{"formula": "Ti₂BiNaO₆", "sg": "P4mm", "xc": "LDA", "volume [Å³ per atom]": 11.7}
{"formula": "Fe₂O₃", "sg": "R-3c", "lab value": "Fe2O3 (C2/c): volume 10.07 Å³/atom (293 K, diffraction)", "xc": "PBEsol", "volume [Å³ per atom]": 8.5}
{"formula": "Cu₅In₃O₄", "sg": "Pm", "case": "at 1.5 GPa", "xc": "PBE", "volume [Å³ per atom]": 16.0}
{"formula": "Sr2PbTiO6", "sg": "P4mm", "xc": "PBEsol", "volume [Å³ per atom]": 14.1}
{"formula": "TiBiSc2O6", "sg": "R32", "xc": "MACE-MPA-0 (machine-learned potential)", "volume [Å³ per atom]": 12.8}
{"formula": "GaB₅N₆", "sg": "P-62m", "xc": "GFN1-xTB (tight binding)", "remark": "doubtful: it relaxed to a cell whose proportions differ from the given one's by over 8%", "volume [Å³ per atom]": 10.6}
{"formula": "ordered Mg₀.₅Cd₀.₅SnO₃", "sg": "R3", "case": "-0.5% biaxial strain in the (0001) plane", "xc": "PBEsol", "volume [Å³ per atom]": 12.1}
{"formula": "TiFeSb", "sg": "F-43m", "xc": "PBEsol", "volume [Å³ per atom]": 16.9}
{"formula": "NbTaO₅", "sg": "Pm", "case": "+1% biaxial strain in the (001) plane", "xc": "PBEsol", "volume [Å³ per atom]": 14.0}
{"formula": "Cu₃Ni₂", "sg": "C2/m", "case": "-2.4% biaxial strain in the (001) plane", "xc": "EAM (force field)", "volume [Å³ per atom]": 11.4}
{"formula": "PdPt₃", "sg": "Cmmm", "case": "-1% uniaxial strain along [100]", "xc": "PBEsol", "volume [Å³ per atom]": 14.9}
{"formula": "AlBaGe", "sg": "P-6m2", "xc": "PBEsol", "volume [Å³ per atom]": 27.5}
{"formula": "AgCrS2", "sg": "R3m", "case": "-1% biaxial strain in the (0001) plane", "lab value": "unstrained AgCrS2 (R3m): volume 18.11 Å³/atom (diffraction)", "xc": "PET-OMat-S (machine-learned potential)", "volume [Å³ per atom]": 18.3}
{"formula": "3C-GaP", "lab value": "volume 20.24 Å³/atom (diffraction)", "xc": "PBEsol", "volume [Å³ per atom]": 20.1}
{"formula": "ordered Mg₀.₅Zn₀.₅O", "sg": "R-3m", "xc": "rigid-ion Morse (force field)", "volume [Å³ per atom]": 9.3}
{"formula": "PdPt₃GeSi₃", "sg": "Pm", "case": "-3% biaxial strain in the (010) plane", "xc": "PBE", "volume [Å³ per atom]": 15.3}
{"formula": "Rh₂FeMn", "sg": "P4/mmm", "xc": "PBEsol", "volume [Å³ per atom]": 13.0}
{"formula": "Al₂SbCl", "sg": "P-6m2", "xc": "rev-vdW-DF2", "volume [Å³ per atom]": 26.7}
{"formula": "rutile TiO2", "sg": "P42/mnm", "lab value": "volume 10.41 Å³/atom (diffraction)", "xc": "vdW-DF", "volume [Å³ per atom]": 10.9}
{"formula": "AlTi₆SiC₄", "sg": "P-6m2", "xc": "MACE-MPA-0 (machine-learned potential)", "volume [Å³ per atom]": 12.4}
{"formula": "anatase-type ZrO₂", "lab value": "ZrO2 (P21/c): volume 11.73 Å³/atom (298 K, diffraction)", "xc": "PBE", "volume [Å³ per atom]": 14.6}
{"formula": "ordered Hf₀.₅Ti₀.₅O₂", "sg": "P2₁/c", "case": "-1% uniaxial strain along [100]", "xc": "PET-MAD-S 1.6 (machine-learned potential)", "volume [Å³ per atom]": 11.4}
{"formula": "TiSiO4", "sg": "F-43m", "xc": "PBEsol", "volume [Å³ per atom]": 20.8}
{"formula": "PbSnGe₂Si₁₆", "sg": "Pm", "xc": "GFN1-xTB (tight binding)", "volume [Å³ per atom]": 23.4}